Computed values

Co6Zn3Si2Ge (Cmmm) was studied in MACE-MPA-0 (machine-learned potential), where its E_form equals -0.28 eV/atom.
Mg4ZnAl (I422, #97) was studied in BEEF-vdW, where its V/N equals 20.8 Å³ per atom.
SrPt2Al9 (P6/mmm) was studied in HSE06 hybrid DFT, where its elastic stiffness constant C33 equals 134.5 GPa, its elastic stiffness constant C44 equals 52.03 GPa, its νH equals 0.278, its longitudinal wave speed cL in a polycrystal equals 5.413 km/s, its polycrystalline shear wave velocity equals 3.001 km/s and its elastic Debye temperature θD equals 371.6 K.
Within MS-B86bl, hafnium germanate (Cmmm, #65) (at p = 10 GPa) is found to have a V/N of 10.6 Å³ per atom. Experimentally, HfGeO4 (I41/a) at ambient pressure has a volume of 10.34 Å³/atom (diffraction).
Co2RhNi3Mg6 (Immm, #71) was studied in HSE06 hybrid DFT, where its density of electronic states g(E) within roughly 0.4 eV on either side of the Fermi level equals 0.361 states/eV per atom.
WNiP (P-62m, #189) was studied in DFT (PBEsol), where its V/N equals 12.1 Å³ per atom.
HfTi5N6 (P-6m2, #187) was studied in DFT (PBEsol), where its E_form equals -1.80 eV/atom.
NaScAg2Cl6 (R3, #146) ((0001) biaxial strain, ε = -0.75%) was studied in HSE06+BSE, where its exciton binding energy (lowest direct state) equals 1.110 eV, its EX (lowest bright state) equals 3.265 eV and its 589 nm refractive index with excitonic contributions included equals 1.944.
Within r2SCAN+D3(BJ), SnPt2S4Se2 (P3m1) is found to have a unit cell dimension a of 3.638 Å, a c of 16.43 Å, a density of 7.014 g/cm^3, an average nearest-neighbor distance of 2.482 Å, a d_min(Se–first shell) of 2.480 Å and a first-shell Se bond distance (max.) of 2.659 Å.
Within r2SCAN meta-GGA, Ru8Ga (I4/mmm, #139) (remark: without LO-TO splitting) is found to have a highest phonon wavenumber at q = 0 (without LO–TO splitting) of 252 cm^-1.
CaAg2GeS4 (I222) was studied in DD-r2SCANH, where its theoretical min. direct gap equals 1.887 eV.
LaYSc2Au4Ga4 (C2/m, #12) was studied in vdW-DF2, where its density of electronic states g(E) within roughly 0.4 eV on either side of the Fermi level equals 0.692 states/eV per atom.
Within DFT (PBEsol), cubic boron nitride (-2.4% uniaxial strain parallel to [001]) is found to have an E_strain of 8.129 meV/atom and a uniaxial stress (+ tensile, − compressive) of -17.30 GPa.
Within r2SCAN meta-GGA, KC2S2 (I4/mmm, #139) is found to have a hole conductivity effective mass (directional harmonic mean) of 1.132 m0.
LaLuZrGa2 (I-4m2, #119) (at p = 4 GPa) was studied in PET-OMat-S (machine-learned potential) (remark: without LO-TO splitting), where its highest phonon wavenumber at q = 0 (without LO–TO splitting) equals 230 cm^-1.
Within DFT (PBEsol), silicon(IV) oxide (Pna21, #33) (remark: without LO-TO splitting) is found to have a highest phonon wavenumber at q = 0 (without LO–TO splitting) of 1184 cm^-1. As measured, SiO2 (rutile (stishovite), P42/mnm) has a highest zone-centre phonon of 967 cm⁻¹ (Raman scattering).
Within r2SCAN meta-GGA, Al3B2P3N2 (R3m) is found to have a density of electronic states g(E) within roughly 0.2 eV on either side of the Fermi level of 0.092 states/eV per atom.
Within r2SCAN0, YAl2GaN4 (Pm, #6) is found to have a theoretical min. direct gap of 4.924 eV.
Within MACE-MPA-0 (machine-learned potential), Sc6Sn2C (P-3m1, #164) is found to have a V/N of 20.8 Å³ per atom.
PbSnSSe (R3m, #160) was studied in r2SCAN meta-GGA (remark: without LO-TO splitting), where its highest phonon wavenumber at q = 0 (without LO–TO splitting) equals 190 cm^-1.
LaAuO2 (R-3m) was studied in DFT (PBEsol), where its softest optical mode frequency at q = 0 (negative if unstable) equals 82.84 cm^-1, its relative permittivity εr (electronic contribution, averaged over directions) equals 5.239, its mean long-wavelength refractive index equals 2.289 and its optical birefringence (extraordinary minus ordinary) equals -0.032.
Within r2SCAN meta-GGA, AgCdInSe3 (Cm, #8) is found to have a softest optical mode frequency at q = 0 (negative if unstable) of 25.64 cm^-1, a mean κ_lat (T = 300 K) of 1.456 W/m·K and a directionally averaged lattice thermal conductivity at 300 K without isotope scattering of 1.462 W/m·K.
Cu2HgGeSe2Te2 (Fmm2, #42) ((010) biaxial strain, ε = +1.6%) was studied in r2SCAN meta-GGA (remark: without LO-TO splitting), where its highest phonon wavenumber at q = 0 (without LO–TO splitting) equals 233 cm^-1.
Cd2SiS4 (I-42m, #121) (+1% uniaxial strain parallel to [100]) was studied in DFT (PBEsol), where its V/N equals 24.0 Å³ per atom.
Within DFT (PBEsol), SrZn2GaSi (I4mm, #107) (+2.4% uniaxial strain parallel to [100]) is found to have a density of electronic states g(E) within roughly 0.2 eV on either side of the Fermi level of 0.252 states/eV per atom, an E_strain of 3.394 meV/atom and a uniaxial stress (+ tensile, − compressive) of 2.442 GPa.
AlHf4N4 (I4/m, #87) was studied in MACE-MPA-0 (machine-learned potential), where its softest optical mode frequency at q = 0 (negative if unstable) equals 82.31 cm^-1.
Sr4Bi2O (I4mm, #107) was studied in PBEsol+D3 (remark: doubtful), where its E_form equals -1.72 eV/atom.
Within WC, ordered Mg0.5Zn0.5O (I41/amd, #141) (-1.6% uniaxial strain parallel to [001]) is found to have a theoretical Eg of 2.05 eV. Experimentally, Mg0.5Zn0.5O (alloy) has a band gap of 4.5 eV (film, metastable solid solution).
Within DFT (PBEsol), lutetium(III) phosphate (P4/nbm, #125) is found to have a static dielectric constant ε0 of 11.8.
Mg2Nb2O7 (C2/m, #12) was studied in DFT (PBEsol), where its hole conductivity effective mass (directional harmonic mean) equals 1.539 m0, its Hill shear modulus equals 33.12 GPa, its Hill-averaged Young's modulus equals 90.10 GPa, its νH equals 0.360 and its longitudinal wave speed cL in a polycrystal equals 6.248 km/s.
BaAuH3 (R3m, #160) was studied in r2SCAN+rVV10, where its V/N equals 15.9 Å³ per atom.
Rb2NaRhH6 (P-3m1, #164) was studied in rev-vdW-DF2, where its E_form equals -0.34 eV/atom.